[r²SCAN] LiAlO2 in R3m: mean atomic volume = 9 A^3/atom [expt.: LiAlO2 (P41212): volume = 10.52 Å³/atom (diffraction)]
[LDA] hcp Tm in P63/mmc, -3% biaxial strain in the (0001) plane: ε_⊥ (normal to the (0001) plane) = 0.508 %
[PET-MAD-S 1.6+D3(BJ) (machine-learned potential)] Sb2 Te3 in R-3m, pressure: 2 GPa: mean atomic volume = 31 A^3/atom [expt.: Sb2 Te3 (R-3m) at ambient pressure: volume = 31.97 Å³/atom (302 K, diffraction)]
[MACE-MPA-0 (machine-learned potential)] C2 N2 Nb1 Ta7 in Pm, biaxial ε_∥ = -1.2%, (010) plane: energy relative to the unstrained structure = 6.229 meV per atom, ⟨σ_∥⟩ (tension positive) = -6.262 GPa
[r²SCAN] TiO2 in P6222: total energy with respect to the P3121 structure = 0.02 meV per atom
[MACE-MPA-0 (machine-learned potential)] TaWCrP3 in P3m1: wavenumber of the lowest-lying optical phonon at the Brillouin zone centre (negative if imaginary) = 92.99 cm⁻¹
[PBE+D3(BJ)] S8 Ta3 W1 in Imm2: ρ_calc = 7.349 g cm⁻³, avg. NN distance r_NN = 2.444 Å, a-axis lattice constant = 3.267 Å, cell parameter along the b axis = 24.02 Å, cell length c = 5.662 Å, mean bond length between the Ta site and its 6 nearest neighbours = 2.459 Å
[r2SCAN+D3(BJ)] In1 Li1 O2 in P4/nmm, (001)-plane biaxial strain: +1.5%, cell clamped out of plane: calculated E_gap = 1.6 eV [expt.: unstrained In1 Li1 O2 (tetragonal, I41/amd): band gap = 4.0 eV (powder, UV-vis diffuse reflectance)]
[MACE-MPA-0 (machine-learned potential)] Sn2CGe in P-4m2: K_0 = 78 GPa
[LDA] Ge1 Se2 in P-3m1: electronic density of states near the Fermi level (within about 0.2 eV) = 0.314 states/eV per atom, mean Fermi velocity ⟨v_F⟩ = 3.658 10⁵ m/s, G_H = 16.74 GPa, Hill-averaged Young's modulus = 44.29 GPa, elastic constant C11 = 113.1 GPa, elastic constant C12 = 42.21 GPa [expt.: Ge1 Se2 (amorphous): shear modulus = 10 GPa, Young's modulus = 27.5 GPa]
[GGA-PBE] MnTe in P63/mmc, +3% biaxial strain in the (11-20) plane, other dimensions held: net magnetization = 0.0 Bohr magnetons per atom
[GGA-PBE] MgAgAs-type TiPtGe, +2.4% uniaxial deformation along [001], cell otherwise fixed: calculated E_gap = 0.8 eV
[GGA-PBE] Mn1 O3 Y1 in R-3c: ρ_calc = 5.601 g cm⁻³, avg. NN distance r_NN = 2.040 Å, a-axis lattice constant = 5.504 Å, cell length c = 13.01 Å, mean bond length between the Y site and its 3 nearest neighbours = 2.227 Å [expt.: Mn1 O3 Y1 (hexagonal, P63cm): density = 5.14 g/cm³ (single crystal)]
[r²SCAN] Hf2 K1 O6 Y1 in Amm2, lattice fixed to that of KLaHf2O6: avg. NN distance r_NN = 2.136 Å, mean bond length between the Y site and its 11 nearest neighbours = 2.746 Å
[GGA-PBE] Mo1 O6 Re1 in P6/mmm (remark: doubtful): electronic density of states near the Fermi level (within about 0.4 eV) = 0.232 states/eV per atom
[GGA-PBEsol] As2 Ta1 W1 in Pmm2: electronic density of states near the Fermi level (within about 0.2 eV) = 0.411 states/eV per atom, mean Fermi velocity ⟨v_F⟩ = 4.405 10⁵ m/s